Simulation summary

Crystal & Symmetry & Case & measured & Method & Result \\
\hline
Pd$_5$AgSi & P4/mmm & Au$_{\mathrm{Pd}}$ defect (12-fold site), on 1 of 20 sublattice sites & - & PBEsol & D(E) averaged from about 0.4 eV below to about 0.4 eV above E$_F$ 0.507 states/eV per atom \\
SrHfSb$_2$(11-20) slab & R-3m & d$_{slab}$ = 8.4 Å & - & r2SCAN & surface formation energy 0.77 J/m² \\
RbScSe2O6 & P63mc & - & a = 5.593, c = 12.233 Å (298 K, diffraction) & HSE06 & lattice constant a 5.609 Å; c-axis length 12.70 Å \\
Ru$_2$IrO$_6$ & - & film with its surfaces parallel to the (0001) planes, ≈8-Å-thick layer, film plane {111} in the underlying cubic frame & - & LDA & D(E) averaged from about 0.2 eV below to about 0.2 eV above E$_F$ 0.422 states/eV per atom \\
orthorhombic perovskite SrSnO$_3$(001) slab & Pnma & d$_{slab}$ = 11.4 Å & - & r2SCAN & electron affinity 4.32 eV \\
Mg$_5$MnS$_6$ & C2/m & Fe$_{\mathrm{Mn}}$ defect, on 1 of 4 sublattice sites & - & HSE06 & calculated widest gap in the density of states around E$_F$ 3.055 eV; calculated highest occupied to lowest unoccupied eigenvalue gap 3.055 eV; total spin magnetic moment of the cell 19 μ_B; largest atomic spin magnetic moment 4.568 μ_B \\
hexagonal ZrO & P-62m & Rh substituting for Zr (6-fold site), 1 in 18 & - & r2SCAN & D(E) averaged from about 0.4 eV below to about 0.4 eV above E$_F$ 0.213 states/eV per atom \\
BaMnGa$_2$Ge & P2/m & In$_{\mathrm{Ga}}$ defect, on 1 of 12 sublattice sites & - & r2SCAN & lattice constant a 4.642 Å; lattice parameter b 4.746 Å; c-axis length 4.788 Å; mean distance between the dopant and its 2 nearest neighbours 2.513 Å; relative change in volume per atom 1.349 % \\